Mn2Ga2Si in P-3m1, no spin; DFT-PBEsol; lattice constant a 3.973 Å; lattice constant c 4.958 Å; density 6.795 g/cm³; mean distance to the nearest neighbour 2.390 Å
tetragonal TaAs in I4$_1$md; DFT-r2SCAN; lattice constant a 3.438 Å; lattice constant c 11.74 Å; density 12.24 g/cm³; mean distance to the nearest neighbour 2.611 Å; shortest distance from As to its first shell of neighbours 2.611 Å; longest distance from As to its first shell of neighbours 2.618 Å [observed: a = 3.438, c = 11.648 Å (tetragonal I4_1md, 300 K, synchrotron powder XRD)]
trigonal W$_2$MoVTe$_8$ in P3m1, under biaxial strain of +1.5% in the (0001) plane; r²SCAN+rVV10; lattice constant a 3.613 Å; lattice constant c 28.10 Å; density 8.024 g/cm³; mean distance to the nearest neighbour 2.732 Å; shortest distance from Mo to its first shell of neighbours 2.737 Å; longest distance from Mo to its first shell of neighbours 2.739 Å
brookite TiO2 in Pbca; DFT-r2SCAN; lattice constant a 5.150 Å; lattice constant b 9.195 Å; lattice constant c 5.459 Å; density 4.104 g/cm³; mean distance to the nearest neighbour 1.889 Å [observed: a = 9.19 Å (oP24, on the paper's own axes), density 4.12 g/cm³ (brookite, X-ray)]
tetragonal Pd$_5$PbP in P4/mmm; DFT-r2SCAN; lattice constant a 3.977 Å; lattice constant c 7.162 Å; density 11.29 g/cm³; mean distance to the nearest neighbour 2.537 Å
tetragonal MgSc$_2$Co in P4/mmm; DFT-r2SCAN; lattice constant a 3.194 Å; lattice constant c 7.773 Å; density 3.627 g/cm³; mean distance to the nearest neighbour 2.838 Å
trigonal Ge$_2$As$_2$Te$_5$ in P-3m1; r²SCAN+rVV10; lattice constant a 4.115 Å; lattice constant c 16.88 Å; density 6.261 g/cm³; mean distance to the nearest neighbour 2.888 Å; shortest distance from As to its first shell of neighbours 2.830 Å; longest distance from As to its first shell of neighbours 3.016 Å [observed: a = 4.084, c = 17.01 Å (trigonal), density 6.3 g/cm³ (trigonal, X-ray density)]
cubic BaSrTiRuO$_6$ in F-43m, uniaxial strain ∥ [111]: +1.5%; DFT-r2SCAN; lattice constant a 7.935 Å; density 6.248 g/cm³; mean distance to the nearest neighbour 2.138 Å; shortest distance from Ti to its first shell of neighbours 1.973 Å; longest distance from Ti to its first shell of neighbours 1.973 Å; mean transverse strain -0.394 %
orthorhombic C$_2$H$_3$P in Cmc2$_1$; HSE06+D3 (remark: doubtful: two programs disagree under rVV10); lattice constant a 6.561 Å; lattice constant b 5.776 Å
rhombohedral CdInSbS in R3m; DFT-PBEsol; lattice constant a 4.411 Å; lattice constant c 21.24 Å; density 5.305 g/cm³; mean distance to the nearest neighbour 2.613 Å
cubic RbKMnF$_6$ in F-43m, parallel (FM) spin order; DFT-PBEsol; lattice constant a 8.313 Å; density 3.393 g/cm³; mean distance to the nearest neighbour 2.067 Å
triclinic C$_6$H$_{10}$Br$_2$HgN$_2$S$_4$ in P-1, under an applied pressure of 6 GPa; HSE06+D3; lattice constant a 6.877 Å; lattice constant b 8.383 Å; lattice constant c 10.20 Å; density 3.575 g/cm³; mean distance to the nearest neighbour 1.333 Å; shortest distance from H to its first shell of neighbours 1.021 Å [observed: C6H10Br2HgN2S4 (P-1): a = 7.623, b = 8.951, c = 10.914 Å (293 K, X-ray diffraction, on the paper's own axes)]
epsilon-NbN in P6$_3$/mmc, under an applied pressure of 6 GPa; DFT-r2SCAN; lattice constant a 2.959 Å; lattice constant c 11.21 Å; density 8.357 g/cm³; mean distance to the nearest neighbour 2.200 Å; shortest distance from N to its first shell of neighbours 2.191 Å; longest distance from N to its first shell of neighbours 2.227 Å [observed: NbN (NaCl type, Fm-3m) at ambient pressure: density 8.4 g/cm³; NbN (ε, hexagonal, P63/mmc) at ambient pressure: a = 2.959, c = 11.271 Å]
Mg2Zn3S5 in Imm2, -0.5% uniaxial strain along [010]; DFT-HSE06; lattice constant a 3.893 Å; lattice constant b 19.46 Å; lattice constant c 5.529 Å; density 3.212 g/cm³; mean distance to the nearest neighbour 2.365 Å; shortest distance from S to its first shell of neighbours 2.350 Å
Co2NiIn3 in P4/mmm; DFT-PBEsol; lattice constant a 3.099 Å; lattice constant c 9.190 Å; density 9.803 g/cm³; mean distance to the nearest neighbour 2.669 Å
monoclinic C$_2$HgN$_2$Se$_2$ in C2/m, under an applied pressure of 1 GPa; HSE06+D3; lattice constant a 11.11 Å; lattice constant b 4.049 Å; lattice constant c 6.597 Å; density 4.610 g/cm³; mean distance to the nearest neighbour 1.539 Å; shortest distance from C to its first shell of neighbours 1.164 Å